DFT results

We ran PBE on a 2D sheet of HfSe₂ and found that its E_vac − E_VBM is 5.58 eV.
When AgW₃ (P2/m, no. 10) (-3% uniaxial strain along [010]) is calculated with PBEsol, the N(E) within ~0.2 eV of E_F is 0.621 states/eV per atom.
When Mn2PtPd5 (P4/mmm) is calculated with LDA, the net magnetic moment μ is 1.08 μB/atom.
When a sheet of BiSbTe3 is calculated with rev-vdW-DF2, the electron affinity (EA) is 4.39 eV.
When a 2D sheet of Mo₃S₄Se₂ (-0.5% biaxial strain in its plane) is calculated with HSE06@PBE (remark: doubtful), the E_vac − E_VBM is 6.10 eV.
When FeCoNi2 (Pmmm) is calculated with PBEsol, the atomic volume is 10.6 Å³/atom.
When GaAl₅N₆ (P31m, no. 157) is calculated with optB88-vdW (remark: doubtful: it includes the strain energy of another functional's geometry), the heat of formation is -1.66 eV atom⁻¹.
When AlIrRuTi (P4mm, no. 99) is calculated with PBE, the lowest optical phonon frequency at Γ (imaginary shown as negative) is 138.0 1/cm.
When GeSnO3 (Amm2) (at 5 GPa) is calculated with PBE, the lowest optical phonon frequency at Γ (imaginary shown as negative) is -218.0 1/cm.
We ran GFN1-xTB (tight binding) on ordered Ga₀.₇₅Al₀.₂₅N (Pm, no. 6) and found that its atomic volume is 12.8 Å³/atom.
We ran PBEsol on a 2D sheet of Bi₂SrTe₄ and found that its E_vac − E_VBM is 5.64 eV.
When TiYSc2O6 (R32) is calculated with SevenNet-l3i5+D3(BJ) (machine-learned potential), the heat of formation is -3.24 eV atom⁻¹.
We ran PBEsol on BAlNP (R3m, no. 160) (+2% biaxial strain in the (0001) plane) and found that its lowest optical phonon frequency at Γ (imaginary shown as negative) is 194.1 1/cm and its mean electronic dielectric constant ε_∞ is 7.322.
We ran r2SCAN on Al₂NiNb (I4/mmm, no. 139) and found that its atomic volume is 14.4 Å³/atom.
When a 2D sheet of AsSbSeTe₂ (+3% biaxial strain in its plane) is calculated with PBEsol, the electron affinity (EA) is 4.73 eV.
When ordered Mg₀.₅Zn₀.₅O (P6̄m2, no. 187) is calculated with PBE+U, the atomic volume is 11.2 Å³/atom.
We ran PBEsol on NaScBi2Sb2 (Pm) (remark: doubtful) and found that its DOS at E_F is 0.487 states/eV per atom.
When GeSi₅ (Imm2, no. 44) (at 8 GPa) is calculated with PET-OMat-S (machine-learned potential), the atomic volume is 19.2 Å³/atom.
We ran PBE on pyrite-type PdSe₂ (+1.6% biaxial strain in the (111) plane, other dimensions held) and found that its N(E) within ~0.4 eV of E_F is 0.578 states/eV per atom, its energy relative to the unstrained structure is 5.163 meV atom⁻¹ and its average of the two in-plane principal stresses (tension taken as positive) is 2.702 GPa.
When ordered Si₀.₅Ge₀.₅ (P6₃/mmc, no. 194) is calculated with LDA, the longitudinal wave velocity of the polycrystalline aggregate is 5.122 km/s, the transverse elastic wave velocity in the polycrystal is 2.571 km/s and the Debye temperature from elastic constants is 332.4 K.
Experimentally, unstrained Al2Ti5C3 (R-3m) has a = 3.064, c = 48.23 Å (powder, X-ray diffraction). When Al₂Ti₅C₃ MAX phase (-1.5% biaxial strain in the (0001) plane) is calculated with r2SCAN, the lattice constant a is 3.021 angstrom, the unit cell dimension c is 48.81 angstrom, the density is 4.253 g/cm^3, the mean nearest-neighbour distance is 2.244 angstrom, the minimum first-shell distance around Ti is 2.059 angstrom and the maximum distance from Ti to its first-shell neighbors is 2.176 angstrom.
We ran HSE06@PBE on ZrSi₃O₈ (Fmm2, no. 42) (-3% uniaxial strain along [001], other dimensions held) and found that its calculated band-gap energy is 6.59 eV.
We ran PET-OMAD-S (machine-learned potential) on MoTiN₂ (R3̄m, no. 166) and found that its heat of formation is -1.13 eV atom⁻¹.
We ran HSE06 on Sc₅GaN₆ (Amm2, no. 38) and found that its calculated band-gap energy is 1.84 eV.
We ran r2SCAN on ordered GaP₀.₅As₀.₅ (Pmn2₁, no. 31) and found that its atomic volume is 21.5 Å³/atom.
When CrCuO₂F₂ (P2₁/m, no. 11) is calculated with r2SCAN, the largest local magnetic moment (spin contribution) is 2.100 μ_B.
We ran PBEsol on ordered In₀.₄Al₀.₆N (R3m, no. 160) (+2% biaxial strain in the (0001) plane) and found that its electron band mass is 0.16 m0.
We ran PBEsol on PdLi₂H₄ (I4/mmm, no. 139) and found that its heat of formation is -0.35 eV atom⁻¹.
When Ti₈C₅ (R3̄m, no. 166) (+1% biaxial strain in the (11-20) plane) is calculated with LDA, the N(E) within ~0.4 eV of E_F is 0.524 states/eV per atom.
When BiSb3Se3Te3 (R3m) is calculated with r2SCAN+D3(BJ), the lattice constant a is 4.178 angstrom, the unit cell dimension c is 60.14 angstrom, the density is 6.543 g/cm^3, the mean nearest-neighbour distance is 2.958 angstrom, the minimum first-shell distance around Bi is 3.022 angstrom and the maximum distance from Bi to its first-shell neighbors is 3.079 angstrom.
When TiPbO3 (P4mm) is measured, the electronic permittivity is 7 (300 K) and the refractive index is 2.75 (tetragonal, at 589 nm). We ran PBEsol on tetragonal perovskite TiPbO₃ and found that its lowest optical phonon frequency at Γ (imaginary shown as negative) is 89.31 1/cm, its mean electronic dielectric constant ε_∞ is 7.186, its zero-frequency electronic refractive index (directional average) is 2.681 and its birefringence (n_e − n_o) is -0.109.
Experiment gives Co (Im-3m) a = 2.827 Å (bcc). Experiment gives Co (P63/mmc) a density of 8860 kg/m³ (at STP). When Co (Im-3m) is calculated with PBE, the density is 8.795 g/cm^3, the mean nearest-neighbour distance is 2.436 angstrom, the lattice constant a is 2.813 angstrom and the ⟨d⟩ from the Co site to its 8 NNs is 2.436 angstrom.